DFT results

CuIn5Te8 [P-42m] | HSE | calculated least direct gap 1.08 eV | calculated band gap with spin-orbit coupling 0.85 eV; vs lab value: CuIn5Te8 (alloy, I-42m): band gap 0.94 eV (UV-vis absorption)
K2PtCl6-type rubidium hexachlorotitanate(IV) | HSE | calculated least direct gap 3.47 eV | calculated band gap with spin-orbit coupling 3.43 eV
monoclinic strontium orthogermanate [P2₁/c] | HSE | calculated least direct gap 5.52 eV | calculated band gap with spin-orbit coupling 5.52 eV
hexagonal CSY₂ [P6₃/mmc] | HSE | calculated least direct gap 0.98 eV | calculated band gap with spin-orbit coupling 0.65 eV
orthorhombic La₂O₄Zn [Cmce] | HSEsol | calculated least direct gap 3.16 eV | density 7.10 g/cm³ | energy above competing phases 62 meV/atom
orthorhombic calcium metavanadate [Pbcn] | HSE | calculated least direct gap 3.88 eV
orthorhombic barium indium oxide | HSE | calculated least direct gap 2.29 eV | density 6.36 g/cm³ | energy above competing phases -6 meV/atom; vs lab value: optical gap 2.94 eV (at an unstated temperature, by diffuse reflectance spectroscopy, on a polycrystal)
rhombohedral CdInSbTe [R3m] | HSE | calculated least direct gap 0.70 eV | calculated band gap with spin-orbit coupling 0.45 eV
rhombohedral AuO₂Sc [R3̄m] | HSE | calculated least direct gap 2.95 eV | calculated band gap with spin-orbit coupling 2.70 eV
orthorhombic bismuth sesquioxide [Pccn] | HSE | calculated least direct gap 3.19 eV | calculated band gap with spin-orbit coupling 3.11 eV | density 8.06 g/cm³ | energy above competing phases -47 meV/atom; vs lab value: Bi2O3 (monoclinic, P21/c): density 9200 kg/m³; Bi2O3 (tetragonal): band gap 2.78 eV; Bi2O3 (β, tetragonal, P-421c): band gap 2.58 eV
monoclinic Fe₅Na₃O₉ [C2/c] | HSE | calculated least direct gap 3.66 eV | density 3.81 g/cm³ | energy above competing phases 7 meV/atom
half-Heusler ScAuSn [F-43m] | HSE | calculated least direct gap 1.72 eV | calculated band gap with spin-orbit coupling 0.17 eV
cubic Cr₄GeS₈ [F4̄3m] | HSE | calculated least direct gap 0.86 eV
stannite-type copper magnesium tin sulfide | HSE | calculated least direct gap 1.48 eV | calculated band gap with spin-orbit coupling 1.47 eV; vs lab value: band gap 1.6 eV
Na3MoO4 [P2/c] | r2SCAN+U | calculated least direct gap 0.93 eV
Na2Sn3O7 [Pnma] | HSE | calculated least direct gap 3.67 eV | calculated band gap with spin-orbit coupling 3.67 eV
monoclinic AlCuOSe [P2₁/c] | HSE | calculated least direct gap 2.19 eV | calculated band gap with spin-orbit coupling 2.13 eV
columbite magnesium metaniobate | HSE | calculated least direct gap 5.20 eV; vs lab value: optical gap 4.2 eV (single crystal, 15 K, optical absorption edge)
stannite Cu₂HgSe₄Sn [I4̄2m] | HSE | calculated least direct gap 0.30 eV | calculated band gap with spin-orbit coupling 0.22 eV; vs lab value: band gap 0.17 eV (tetragonal), band gap 0.17 eV (stannite, 300 K, direct)
monoclinic GeSe₃Si [C2/m] | HSE | calculated least direct gap 1.59 eV
Zr3N4 [Pnma] | HSE | calculated least direct gap 2.02 eV | density 6.38 g/cm³ | energy above competing phases -17 meV/atom; vs lab value: Zr3N4 (cubic (c-Zr3N4), I-43d): density 7.15 g/cm³; Zr3N4 (cubic Th3P4 type, I-43d): band gap 1.6 eV (direct; spectroscopy combined with theory, soft X-ray spectroscopy)
rhombohedral BiGeTe₃ [R3̄] | HSE06+D3 | calculated least direct gap 0.62 eV | calculated band gap with spin-orbit coupling 0.12 eV | density 7.05 g/cm³ | energy above competing phases -9 meV/atom
ilmenite-type calcium metastannate | r²SCAN | calculated least direct gap 4.09 eV
rhombohedral CaCoLa₂O₆ [R3̄] | HSE | calculated least direct gap 3.15 eV
triclinic Mo₁₂O₄₈Sc₇Tc [P1] | HSE | calculated least direct gap 1.34 eV
orthorhombic Se₅Th₂ [Pbcn] | HSE | calculated least direct gap 1.39 eV | calculated band gap with spin-orbit coupling 1.34 eV
tetragonal GaKTe₂ [I4̄2d] | HSE | calculated least direct gap 2.13 eV
orthorhombic CsMgScTe₃ [Cmcm] | HSE | calculated least direct gap 2.10 eV | calculated band gap with spin-orbit coupling 1.72 eV
fergusonite yttrium orthotantalate [C2/c] | HSE | calculated least direct gap 5.92 eV | density 7.56 g/cm³ | energy above competing phases 6 meV/atom; vs lab value: band gap 5.0 eV (transmittance); YTaO4 (phase not stated): density 7.5 g/cm³ (Nb-activated phosphor)
monoclinic Ag₂GeMgS₄ [Pc] | HSE | calculated least direct gap 2.57 eV
orthorhombic AsMgPSn [I2₁2₁2₁] | HSE | calculated least direct gap 1.67 eV | calculated band gap with spin-orbit coupling 1.62 eV
monoclinic Ca₂O₃Zn [C2/c] | HSEsol | calculated least direct gap 4.33 eV | density 4.11 g/cm³ | energy above competing phases 106 meV/atom